DFT results

| Crystal | Symmetry | Case | measured | Method | Remark | Result |
|---|---|---|---|---|---|---|
| orthorhombic MgSiN2 | - | +1.5% biaxial strain in the (100) plane | MgSiN2 (Pna21): a = 5.282, b = 6.459, c = 4.986 Å (293 K, powder XRD, on the paper's own axes); unstrained MgSiN2 (Pna21): density = 3140 kg/m³, or 3.14 g/cm³ (ceramic, 300 K) | r2SCAN | - | unit cell dimension a 5.220 Å; b 6.550 Å; c-axis lattice parameter 5.060 Å; mass per unit volume 3.087 g/cm³; mean NN distance 1.832 Å; shortest center-to-vertex distance in the Mg coordination polyhedron 2.081 Å |
| NbFe4Pd | F-43m | - | - | HSE06 | - | mean atomic volume 13.8 A^3/atom |
| GaAlNP | P3m1 | at 4.5 GPa | - | LAK | - | mean atomic volume 15.3 A^3/atom |
| In2Al5Sb7 | I-4m2 | - | - | PBEsol | - | compression modulus 50 GPa |
| Y3PtNi2 | P4/mmm | - | - | optPBE-vdW | - | formation enthalpy -0.72 eV/atom |
| FeIr2Cd3 | P4/mmm | on the lattice of FeIr2Al3 | - | HSE06 | without LO-TO splitting | highest-frequency Γ mode without LO–TO splitting 340 1/cm |
| YIr | P63/mmc | on the lattice of LaIr | - | PBEsol+U | - | average Fermi velocity 3.038 10⁵ m/s |
| LiRh2NiC | P4/mmm | - | - | LDA | - | N(E) within ~0.2 eV of E_F 0.804 states/eV per atom |
| BaCa2Zn3O3S3 | R3 | - | - | PBEsol | - | average electron effective mass 0.24 m₀ |
| CaSnF6 | P312 | at 4 GPa | - | G0W0+BSE | - | binding energy of the lowest zero-momentum exciton 2.509 eV; energy of the lowest optically active exciton 7.637 eV; n at 589 nm including e–h interaction 1.482 |
| InC3O6H3 | R3m | - | - | HSE06 | - | computed band gap E_g 4.33 eV |
| Zn3HgSe4 | P-43m | - | - | Stillinger-Weber (force field) | - | mixing energy relative to ZnSe and HgSe in the F-43m structure 9.865 meV per atom |
| Ca2SeS2 | C2/m | - | - | LDA | - | computed lowest direct bandgap 0.797 eV |
| zinc-blende InSb | - | -1% uniaxial strain along [110] | - | LAK | - | energy relative to the unstrained structure 0.741 meV per atom; tension-positive uniaxial stress -0.551 GPa |
| TaW2Mo | Immm | - | - | r2SCAN | - | N(E) within ~0.2 eV of E_F 0.369 states/eV per atom; average Fermi velocity 7.916 10⁵ m/s |
| B2NP | Pmc21 | +3.6% biaxial strain in the (001) plane | - | PBEsol | - | lowest ω_opt(Γ) (< 0 if imaginary) 240.5 1/cm; average lattice thermal conductivity at 300 K 48.46 W m⁻¹ K⁻¹; direction-averaged lattice contribution to the thermal conductivity at 300 K with every element isotopically pure 50.53 W m⁻¹ K⁻¹ |
| TaNb4 | I4/mmm | - | - | PET-OMAD-S (machine-learned potential) | - | formation enthalpy 0.00 eV/atom |
| Zn3CdAl2P2N8 | P1 | - | - | vdW-DF-cx | doubtful: it includes the strain energy of another functional's geometry | formation enthalpy -0.82 eV/atom |
| Pt4Hg | R-3m | - | - | HSE06 | - | mean atomic volume 16.0 A^3/atom |
| BaCu2Al | P63/mmc | - | - | r2SCAN | - | unit cell dimension a 4.306 Å; c-axis lattice parameter 11.44 Å; mass per unit volume 5.269 g/cm³; mean NN distance 2.669 Å |
| MnZn12 | Im-3 | - | - | PBEsol+DMFT | - | largest persistent d-electron local moment in the paramagnet 2.024 Bohr magnetons; highest instantaneous on-site magnetic moment of the d electrons 2.606 Bohr magnetons |
| Ca2SbH | P4/nmm | - | - | WC | - | mean atomic volume 22.2 A^3/atom |
| TiIrZnAl | F-43m | -1% uniaxial strain along [111] | - | LDA | - | computed band gap E_g 0.25 eV |
| A15 V3Au | Pm-3n | -2.4% biaxial strain in the (001) plane | - | r2SCAN | - | lowest ω_opt(Γ) (< 0 if imaginary) 61.87 1/cm |
| InGaAl2P4 | Amm2 | - | - | r2SCAN | - | maximum distance from Al to its first-shell neighbors 2.413 Å |
| Li3Ga | Fm-3m | - | - | r2SCAN | - | formation enthalpy -0.22 eV/atom |
| AgPt | P4/nmm | - | - | vdW-DF-cx | - | lowest ω_opt(Γ) (< 0 if imaginary) 78.35 1/cm |
| BaSn3Te4 | Cmmm | - | - | GLLB-SC | doubtful | average electron effective mass 0.14 m₀ |
| TaTi3C2N2 | P-6m2 | - | - | LDA | doubtful: it includes the strain energy of another functional's geometry | formation enthalpy -1.50 eV/atom |
| Cs4RbAgO2Te | P4/mmm | - | - | GAM | - | Debye temperature derived from elastic moduli 123.3 K |
| La4Pd2Zn2BC | I4/mmm | - | - | r2SCAN | - | formation enthalpy -0.33 eV/atom |
| Mg2NiN2 | C2/m | -1.5% biaxial strain in the (001) plane | - | PET-MAD-S 1.6 (machine-learned potential) | without LO-TO splitting | highest-frequency Γ mode without LO–TO splitting 702 1/cm |